DFT results

At the DFT (r2SCAN) level, NaAgHgGeSSe3 (P1) (-1% biaxial strain in the (010) plane) shows an energy relative to the unstrained structure of 0.500 meV/atom and a ⟨σ∥⟩ (tension positive) of -0.276 GPa.

At the hybrid DFT (HSE06) level, the Ru-Cu compound RuCu5 (R32) shows a N(E) within ~0.2 eV of EF of 0.474 states/eV per atom.

According to AM05, Y2FeZnC (P4/mmm) has a N(E) within ~0.2 eV of EF of 0.405 states/eV per atom.

At the PET-OMat-S (machine-learned potential) level, wurtzite SiGe (P63mc) (+2.4% shear strain between [11-20] and [0001]) shows an energy relative to the unstrained structure of 1.748 meV/atom and a shear stress of 1.068 GPa.

According to vdW-DF3-opt1, silver mercury tin sulfide (Ag2HgSnS4) (I-42m) has an enthalpy of formation of -0.29 eV atom⁻¹.

At the hybrid DFT (HSE06) level, In2SbAlAs4 (R3m) shows a volume per atom of 28.0 Å^3/atom.

At the LAK level, hafnium molybdenum carbide (Hf2MoC3) (P-3m1) shows a N(E) within ~0.2 eV of EF of 0.201 states/eV per atom.

At the DSH level, rubidium hafnium chloride (R-3) shows a calculated direct gap Eg,dir of 7.396 eV.

At the hybrid DFT (HSE06) level, baddeleyite titanium dioxide (+1.5% biaxial strain in the (001) plane) shows a calculated direct gap Eg,dir of 4.053 eV, an energy relative to the unstrained structure of 4.540 meV/atom and a ⟨σ∥⟩ (tension positive) of 3.608 GPa. In experiments on unstrained TiO2 (anatase, I41/amd), the smallest direct gap is 3.98 eV (experiment quoted from earlier work).

According to DFT (PBEsol), mercury zinc selenide (HgZn7Se8) (P3m1) (remark: doubtful) has a c-axis lattice thermal conductivity at 300 K of 0.964 W/(m·K).

At the hybrid DFT (HSE06) level, B11 TiCu (+1.2% biaxial strain in the (100) plane) shows a volume per atom of 14.4 Å^3/atom. When unstrained TiCu (P4/nmm) is measured, the volume is 14.22 Å³/atom (diffraction).

According to r²SCAN+D3(BJ), AlS (P63/mmc) (at 3 GPa) has a volume per atom of 20.2 Å^3/atom.

According to HSE12s, the Ta-W-Ti compound Ta2W2Ti (I4mm) has a N(E) within ~0.2 eV of EF of 1.083 states/eV per atom.

According to DFT (PBEsol), cubic perovskite barium zirconate (-1% uniaxial strain along [001]) (remark: without LO-TO splitting) has a highest Γ-point phonon frequency of 537 cm^-1. Experiment gives unstrained BaZrO3 (cubic perovskite, Pm-3m) a highest zone-centre phonon of 516 cm⁻¹ (single crystal, infrared reflectivity with Kramers-Kronig analysis).

According to DFT (LDA), tantalum tungsten molybdenum phosphide (TaWMo2P4) (Amm2) has a volume per atom of 14.3 Å^3/atom.

According to DFT (PBEsol), lutetium zirconium palladium antimonide (LuZrPd2Sb2) (P-3m1) has a N(E) within ~0.2 eV of EF of 0.555 states/eV per atom, a Voigt–Reuss–Hill shear modulus of 39.16 GPa, an aggregate Young's modulus Y (VRH) of 105.0 GPa, a single-crystal elastic constant C11 of 201.1 GPa, a single-crystal elastic constant C12 of 100.4 GPa and a single-crystal elastic constant C13 of 81.90 GPa.

At the rVV10 level, TaF2Cl2 (P2/c) (at 4.5 GPa) (remark: without LO-TO splitting) shows a highest Γ-point phonon frequency of 495 cm^-1.

At the HISS level, Li2CuAsS4 (I-42m) (remark: doubtful) shows a mh* (harmonic average over directions) of 1.677 m_e.

At the LDA (VWN) level, magnesium zinc oxide (MgZnO2) (R3m) (at 4 GPa) shows a calculated direct gap Eg,dir of 1.742 eV. Experimentally, MgZnO2 (alloy, P63mc) has a band gap of 4.5 eV (film).

At the DFT (r2SCAN) level, InAlPSb (R3m) shows an enthalpy of formation of -0.27 eV atom⁻¹.

At the DFT (r2SCAN) level, Ba2Br5 (Ibam) (-2.25% biaxial strain in the (001) plane, other dimensions held) (remark: without LO-TO splitting) shows a highest Γ-point phonon frequency of 153 cm^-1.

According to PET-OMat-S (machine-learned potential), manganese cobalt gold nitride (MnCo2AuN) (P4/mmm) (remark: without LO-TO splitting) has a highest Γ-point phonon frequency of 518 cm^-1.

At the evGW0@r²SCAN level, InGa2BAs4 (Pmm2) shows a calculated band gap Eg of 0.82 eV.

At the DFT (r2SCAN) level, the Ru-Cu-Ni compound Ru2CuNi (P4mm) shows an in-plane ρλ product of 4.919 10⁻¹⁶ Ω m² and a (ρλ)_c of 8.784 10⁻¹⁶ Ω m².